{"formula": "dinickel germanide (Ni2Ge)", "sg": "P-62m, hexagonal", "xc": "DFT-r2SCAN", "volume [Å³/atom]": 11.7}
{"formula": "calcium orthogermanate (Ca2GeO4)", "sg": "Ama2, orthorhombic", "xc": "MACE-MPA-0 (machine-learned potential)", "volume [Å³/atom]": 14.0, "experiment": "Ca2GeO4 (Pnma): volume 14.46 Å³/atom (295 K, diffraction)"}
{"formula": "4Hb-tantalum disulfide", "case": "uniaxial strain ∥ [1-100]: +3%", "xc": "DFT (LDA)", "volume [Å³/atom]": 18.1, "experiment": "unstrained TaS2 (Fmm2): volume 35.06 Å³/atom (diffraction)"}
{"formula": "rhombohedral BaTiO3", "sg": "R3m", "xc": "LAK", "volume [Å³/atom]": 13.3, "experiment": "volume 12.84 Å³/atom (diffraction)"}
{"formula": "Ta3Ni", "sg": "Pm-3n, cubic", "xc": "PET-OMat-S (machine-learned potential)", "volume [Å³/atom]": 16.4}
{"formula": "Ta2VO6", "sg": "P42/mnm, tetragonal", "xc": "DFT-r2SCAN", "remark": "not the ground state", "volume [Å³/atom]": 11.6, "experiment": "volume 11.05 Å³/atom (diffraction)"}
{"formula": "Mn3Fe3PdNi", "sg": "Cmcm", "xc": "DFT-PBEsol", "volume [Å³/atom]": 11.9}
{"formula": "Ti2Pt3", "sg": "Cmcm, orthorhombic", "xc": "PET-OMat-S (machine-learned potential)", "volume [Å³/atom]": 15.9}
{"formula": "Cu3Au-type VPt3", "case": "at p = 1.5 GPa", "xc": "MEAM (force field)", "volume [Å³/atom]": 14.4, "experiment": "VPt3 (Pm-3m) at ambient pressure: volume 14.59 Å³/atom (diffraction)"}
{"formula": "Fr3HBr2", "sg": "P-3m1, trigonal", "xc": "DFT-PBEsol", "volume [Å³/atom]": 43.7}
{"formula": "Y2Zr2Rh3", "sg": "R-3m, rhombohedral", "xc": "DFT-PBEsol", "volume [Å³/atom]": 20.6}
{"formula": "TiMn4Al", "sg": "F-43m, cubic", "xc": "DFT-PBEsol", "volume [Å³/atom]": 12.0}